First-principles data

We ran DFT-r2SCAN on SrCO3 (P63mc) and found that its formation energy is -2.43 eV per atom. Experiment gives SrCO3 (Pnma) a formation enthalpy of -290 kcal/mol (298 K).
When CuSe2 (R-3m) is calculated with DFT-PBEsol, the formation energy is -0.09 eV per atom. Experimentally, CuSe2 (Pnnm) has a formation enthalpy of -43.1 kJ/mol (at 298 K, by calorimetry).
When K3Sn2GeSb3 (P3m1) is calculated with r2SCAN+rVV10, the formation energy is -0.39 eV per atom.
When Ba3Zn2As2O2 (R-3m) is calculated with DFT-r2SCAN, the formation energy is -1.64 eV per atom.
We ran DFT-r2SCAN on TaAu4 (I4/mmm) and found that its formation energy is -0.06 eV per atom.
When CaIn6Sn2 (Fmmm) is calculated with DFT-r2SCAN, the formation energy is -0.14 eV per atom.
We ran DFT-r2SCAN on Cs2KSbF6 (R3m) and found that its formation energy is -2.80 eV per atom.
We ran DFT-r2SCAN on Rb2NbO3F (Cm) and found that its formation energy is -2.78 eV per atom.
We ran DFT-PBE on Zr3Ga (I-4) and found that its formation energy is -0.32 eV per atom.
When CsPb2S2F (Imm2) is calculated with DFT-r2SCAN, the formation energy is -1.35 eV per atom.
When YPd2Ga (Pnma) is calculated with DFT-r2SCAN, the formation energy is -0.92 eV per atom.
When Sr2CaWO6 (I4/m) is calculated with DFT-HSE06, the formation energy is -2.82 eV per atom.
We ran DFT-PBEsol on Hg2TaVS4 (R3m) and found that its formation energy is -0.77 eV per atom.
When SrSeO3 (Pnma) is calculated with r2SCAN+rVV10, the formation energy is -2.11 eV per atom. In the lab, SrSeO3 (phase not stated) shows a formation enthalpy of -250.4 kcal/mol (298 K).
We ran rev-vdW-DF2 on InGa2AlSe4 (P3m1) and found that its formation energy is -0.57 eV per atom.
We ran r2SCAN+rVV10 on α-NaFeO2-type SrHfN2 (R-3m) and found that its formation energy is -1.68 eV per atom.
When CaTiF6 (Fm-3m) is calculated with DFT-r2SCAN, the formation energy is -3.91 eV per atom.
We ran DFT-r2SCAN on SmThN2Br (P3m1) and found that its formation energy is -2.02 eV per atom.
We ran DFT-r2SCAN on SrGa2AsH2 (C2) (nonmagnetic calculation) and found that its formation energy is -0.45 eV per atom.
When Cs4Te2Se3S (P21/m) is calculated with r2SCAN+rVV10, the formation energy is -1.02 eV per atom.
We ran DFT-PBEsol on Ag4TeSeS6 (Cm) and found that its formation energy is 0.01 eV per atom.
When Ca3InAs3 (Pnma) is calculated with DFT-r2SCAN, the formation energy is -1.19 eV per atom.
When Sr(PF6)F (P-1) is calculated with DFT-r2SCAN, the formation energy is -3.33 eV per atom.
When K3Na5Ti4O12 (P1) is calculated with r2SCAN+rVV10, the formation energy is -2.69 eV per atom.
When AuTe2Cl (Cmcm) is calculated with rev-vdW-DF2, the formation energy is -0.28 eV per atom.
When Na3SnS3 (R-3) is calculated with r2SCAN+rVV10, the formation energy is -1.06 eV per atom.
We ran DFT-HSE06 on Bi2ZnTiO6 (R3) and found that its formation energy is -1.80 eV per atom.
We ran DFT-r2SCAN on CsLiCaS2 (I-4m2) and found that its formation energy is -1.72 eV per atom.
We ran DFT-r2SCAN on Li2LuGa (Fm-3m) and found that its formation energy is -0.26 eV per atom.
We ran DFT-r2SCAN on Ca4TiGe3N8 (P-4) and found that its formation energy is -0.97 eV per atom.
When Tl3PO3S (R-3) is calculated with r2SCAN+rVV10, the formation energy is -1.34 eV per atom.
When Cs2NaAsBr6 (Fm-3m) is calculated with r2SCAN+rVV10, the formation energy is -1.41 eV per atom.